monoclinic Sn4SSe7 in Pm, #6; PBE+D3(BJ); average volume per atom 25 Å3/atom
rhombohedral NaLiTaNbS6 in R3, #146; MACE-MPA-0 (machine-learned potential); average volume per atom 21 Å3/atom
CuAu-ordered InGaP2; PBEsol; average volume per atom 23 Å3/atom
orthorhombic LiMnVO4 in Cmcm, #63; PBEsol (remark: not the ground state); average volume per atom 11 Å3/atom; vs experiment: volume 11.45 Å³/atom (297 K, diffraction)
orthorhombic Ti2ZnSi in Pmmm, #47; PBEsol; average volume per atom 14 Å3/atom
monoclinic TaWMo3 in Cm, #8; EAM (force field); average volume per atom 16 Å3/atom
trigonal MgCdSSe in P3m1, #156; PBEsol; average volume per atom 25 Å3/atom
monoclinic Na2CuF4 in P21/c, #14; vdW-DF-C09; average volume per atom 12 Å3/atom; vs experiment: volume 12.26 Å³/atom (diffraction)
tetragonal Rb2SnBr2Cl4 in I4/mmm, #139; SevenNet-l3i5 (machine-learned potential); average volume per atom 33 Å3/atom
monoclinic W3Al2MoN6 in Cm, #8; PET-OMat-S (machine-learned potential); average volume per atom 10 Å3/atom
rhombohedral Cd2SeTe in R3m, #160; bond-order (force field); average volume per atom 31 Å3/atom
cubic InGa3Sb4 in P-43m, #215; PET-MAD-S 1.6+D3(BJ) (machine-learned potential); average volume per atom 30 Å3/atom